formula	space group	case	measured	functional	remark	result
Mg5Ag3	Cmmm	-	-	HISS	-	calculated bandgap energy 0.00 eV
Ta2Sn	P6_3/mmc	-	-	HSEsol+SOC	-	volume 18.4 Å3/atom
orthorhombic VIr	-	-	-	LDA	doubtful: the average over energy may be far from the value at the Fermi level itself, and can even change the other way	DOS within ~0.2 eV of EF 0.661 states/eV per atom
MgInGaHfO6	R3	-	-	LDA	doubtful: it includes the strain energy of another functional's geometry	E_form -2.72 eV atom⁻¹
Mn2Fe3	Fmmm	at 12 GPa	-	mBEEF	-	DOS within ~0.2 eV of EF 0.840 states/eV per atom; DOS spin polarization near EF 39.83 %; largest single-site spin moment (m_max) 2.319 μB
Cs2SnI3Br	I4mm	-	-	LDA	-	E_form -1.46 eV atom⁻¹
Ga2AsSb	P3m1	-1.2% uniaxial strain along [11-20]	unstrained GaAs0.5Sb0.5 (alloy, F-43m): band gap 0.81 eV	HISS	-	calculated minimum direct band gap 0.537 eV; ΔE vs. the undeformed cell 1.544 meV per atom; stress along the uniaxial loading direction (positive for tension) -1.570 GPa
Sr2CaSbBrCl2	P4/mmm	-	-	HSE06	doubtful: it includes the strain energy of another functional's geometry	energy relative to the composition-weighted average of Sr2CaSbBr3 and Sr2CaSbCl3 in their P4/mmm forms 0.588 meV per atom
Sr2Ru2NiIrAs4	C222	-1.2% biaxial strain in the (010) plane	-	GGA-PBEsol	-	volume 18.9 Å3/atom
CaRh2TlGe	I4mm	at 5 GPa	-	GGA-PBEsol	-	DOS within ~0.2 eV of EF 0.392 states/eV per atom
LiGaSeS	I2_12_12_1	+1.5% biaxial strain in the (001) plane	-	GLLB-SC	-	calculated minimum direct band gap 4.317 eV
Au2HgGeTe4	I-42m	-	-	GGA-PBEsol	-	min. optical phonon freq. at Γ (imag. as negative) 18.65 cm-1
Nb4CuSn	I422	-	-	HISS	-	bulk modulus B0 189 GPa
Cu2Ge	Fm-3m	-	-	HISS	-	calculated bandgap energy 0.00 eV
L12 Ni3Pd	-	-	-	r²SCAN	without LO-TO splitting	highest phonon wavenumber at q = 0 (without LO–TO splitting) 272 cm-1
Li2CdSnBr6	R3	+0.75% biaxial strain in the (10-10) plane	-	MACE-MPA-0 (machine-learned potential)	without LO-TO splitting	highest phonon wavenumber at q = 0 (without LO–TO splitting) 212 cm-1
Au5In	C2/m	-	-	GGA-PBEsol	-	E_form -0.09 eV atom⁻¹
PbAg2S2	P-3m1	-	-	revTPSS	-	volume 21.9 Å3/atom
Ba2CdTeO6	R-3	-	Ba2CdTeO6 (I4/m): band gap 3.3 eV (powder, diffuse reflectance)	DD-RSH-CAM	-	calculated minimum direct band gap 4.273 eV
hafnium disulphide	Pca2_1	-	-	GGA-PBEsol	-	min. optical phonon freq. at Γ (imag. as negative) 68.07 cm-1
Sc2GaC	P6_3/mmc	-	-	HSE06	-	calculated bandgap energy 0.00 eV
HfPt2	I4/mmm	-	-	MS-B86bl	-	E_form -1.05 eV atom⁻¹
NiRhAl2	P3m1	-	-	GGA-PBEsol	-	DOS within ~0.2 eV of EF 0.617 states/eV per atom; Fermi-surface average of vF 3.912 10⁵ m/s; G_VRH 63.73 GPa; Young's modulus (Voigt–Reuss–Hill average) 167.6 GPa; C11 234.5 GPa; C12 102.5 GPa
AgCoZnGa	F-43m	-	-	GGA-PBEsol	-	DOS within ~0.2 eV of EF 0.618 states/eV per atom; Fermi-surface average of vF 4.941 10⁵ m/s; DOS spin polarization near EF -23.23 %; G_VRH 24.41 GPa; Young's modulus (Voigt–Reuss–Hill average) 69.31 GPa; C11 148.2 GPa